Computed values

Q: What does r2SCAN meta-GGA give for yttrium gallium nitride (YGaN2) [P-3m1, No. 164]?
A: The calculated energy band gap is 0.74 eV.

Q: What does DFT (PBEsol) give for Ti2Ni3Cu3 [R32]?
A: The mean atomic volume is 12.0 A^3/atom.

Q: What does r2SCAN meta-GGA give for Sb2S2Se [I41md, No. 109]?
A: The calculated E_g^dir is 1.904 eV.
Measurements on Sb2S2Se (alloy, Pnma) find a band gap of 1.42 eV (film, optical transmission).

Task: estimate the DFT (PBEsol) result for NbCu7 [Fm-3m] (+1.6% biaxial strain in the (001) plane, other dimensions held).
Answer: average nearest-neighbor distance ⟨d_NN⟩ 2.620 Å, shortest Cu–neighbor distance in the first coordination shell 2.620 Å and longest Cu bond length in the first coordination shell 2.641 Å

Q: What does DFT (PBEsol) give for palladium nickel germanide (Pd5NiGe4) [Pm, No. 6] (+1.5% axial strain along [100] at fixed cross-section)?
A: The calculated energy band gap is 0.00 eV.

Task: estimate the rev-vdW-DF2 result for chromium sulfide (CrS2) [Fmm2, No. 42].
Answer: photon energy at which the absorption coefficient reaches 10 μm⁻¹ 1.141 eV, power reflection coefficient at 589 nm 48.00 %, n at 589 nm 4.488, 589 nm extinction coefficient 2.099, n at 193 nm 1.100 and 193 nm extinction coefficient 1.607

Task: estimate the HSE06 hybrid DFT result for Mg3Sc4Al intermetallic [P4/mmm, No. 123].
Answer: enthalpy of formation -0.17 eV/atom

Q: What does DFT (PBEsol) give for In4AlN3Sb2 [Imm2, No. 44]?
A: The density of electronic states g(E) within roughly 0.2 eV on either side of the Fermi level is 0.181 states/eV per atom.

Q: What does r2SCAN meta-GGA give for cesium lead iodide (CsPbI3) [Cmcm, No. 63] (in the unit cell of TlPbI3)?
A: The effective mass of electrons is 0.47 m0.

Task: estimate the HISS result for Co4Au intermetallic [I4/m, No. 87] (FM state).
Answer: density of electronic states g(E) within roughly 0.4 eV on either side of the Fermi level 0.304 states/eV per atom, spin polarization near E_F -36.93 % and highest spin magnetic moment among all atomic sites 1.950 μ_B

Task: estimate the HSE06@PBE result for B2PAs [P3m1, No. 156] ((0001)-plane biaxial strain: -2.4%).
Answer: calculated E_g^dir 3.187 eV

Task: estimate the r2SCAN+D3(BJ) result for simple cubic As (remark: doubtful).
Answer: density of electronic states g(E) within roughly 0.4 eV on either side of the Fermi level 0.247 states/eV per atom

Task: estimate the HSE06 hybrid DFT result for La4AgZn2Al intermetallic [C2/m, No. 12] (atomic ordering with R-3m symmetry).
Answer: density of electronic states g(E) within roughly 0.4 eV on either side of the Fermi level 0.743 states/eV per atom

Task: estimate the HSEsol+SOC result for ordered Ta0.5Nb0.5B2 [Cmmm, No. 65].
Answer: density of electronic states g(E) within roughly 0.4 eV on either side of the Fermi level 0.270 states/eV per atom

Q: What does rev-vdW-DF2 give for niobium molybdenum telluride (Nb2MoTe6) [C2/m, No. 12] ((100)-plane biaxial strain: -1%)?
A: The strain energy is 1.710 meV/atom and the avg. in-plane stress (+ = tension) is -0.920 GPa.

Q: What does r2SCAN meta-GGA give for AlB4N5 [I-4m2, No. 119] ((100)-plane biaxial strain: -1%)?
A: The calculated E_g^dir is 4.130 eV.

Q: What does LDA (VWN) give for SnPo [F-43m, No. 216]?
A: The calculated energy band gap is 0.00 eV.

Task: estimate the r2SCAN meta-GGA result for W2Ir3Co3 [P-6m2] (+1.5% biaxial strain in the (11-20) plane).
Answer: density of electronic states g(E) within roughly 0.2 eV on either side of the Fermi level 0.426 states/eV per atom, spin polarization near E_F 0.05 % and highest spin magnetic moment among all atomic sites 1.399 μ_B

Task: estimate the evGW@r2SCAN result for SrSi4O9 [P-6c2] (on the lattice of BaSi4O9).
Answer: calculated E_g^dir 7.784 eV

Q: What does r2SCAN meta-GGA give for La2Si2O7 [C2/m, No. 12]?
A: The effective mass of electrons is 0.55 m0.

Q: What does HSE06 hybrid DFT give for Ni4AgPdSn8 intermetallic [C2/m, No. 12] (-3% (001) biaxial strain, out-of-plane dimension fixed)?
A: The calculated energy band gap is 0.00 eV.

Q: What does MACE-MPA-0 (machine-learned potential) give for zirconium niobium nickel silicide (Zr2NbNi4Si4) [Imm2, No. 44]?
A: The Hill shear modulus is 106.6 GPa, the VRH Young's modulus is 265.7 GPa, the Poisson's ratio (Hill) is 0.246, the aggregate compressional wave velocity V_P is 6.863 km/s, the polycrystalline transverse sound velocity is 3.985 km/s and the θ_D from the mean sound velocity is 546.3 K.

Task: estimate the r2SCAN+SOC result for AlB2N3 [P63/m].
Answer: effective mass of electrons 0.42 m0

Task: estimate the PBEsol+DMFT result for MnIrCoSn intermetallic [F-43m, No. 216].
Answer: largest paramagnetic-state d-shell local moment at long times 3.722 μ_B and maximum instantaneous local moment of a d shell 3.852 μ_B

Task: estimate the r2SCAN meta-GGA result for tetragonal CaTiO3 [I4/mcm] (remark: without LO-TO splitting).
Answer: top zone-centre optical mode 843 cm⁻¹

Task: estimate the r2SCAN meta-GGA result for PdNiGe2 [P21/m] (at 6 GPa).
Answer: longest Pd bond length in the first coordination shell 2.893 Å and (V − V_0)/V_0 -3.744 %

Task: estimate the HSE06 hybrid DFT result for half-Heusler URhSb.
Answer: mean atomic volume 23.3 A^3/atom

Task: estimate the DFT (PBEsol) result for yttrium gallium oxide (Y6Ga3O2) [I4/mmm, No. 139].
Answer: bulk modulus B 79 GPa

Task: estimate the DFT (PBEsol) result for TiMnV4Mo2 intermetallic [Pmmn, No. 59] ((001)-plane biaxial strain: -2.4%).
Answer: mean atomic volume 13.3 A^3/atom

Q: What does HSE06 hybrid DFT give for CuTi4Al5 intermetallic [P4/mmm, No. 123] (shear strain of +0.75% between the [001] and [110] directions)?
A: The density of electronic states g(E) within roughly 0.2 eV on either side of the Fermi level is 0.484 states/eV per atom, the strain energy is 0.328 meV/atom and the shear stress σ_s is 0.917 GPa.

Task: estimate the r2SCAN meta-GGA result for ordered Sn0.25Ge0.5Si0.25O2 [Cmmm, No. 65] (under uniaxial strain of +0.8% in the [010] direction).
Answer: calculated energy band gap 2.59 eV

Task: estimate the PBE+U result for barium vanadium nickel oxide (Ba5V4NiO15) [Cmmm, No. 65].
Answer: net spin moment 0.16 μB per atom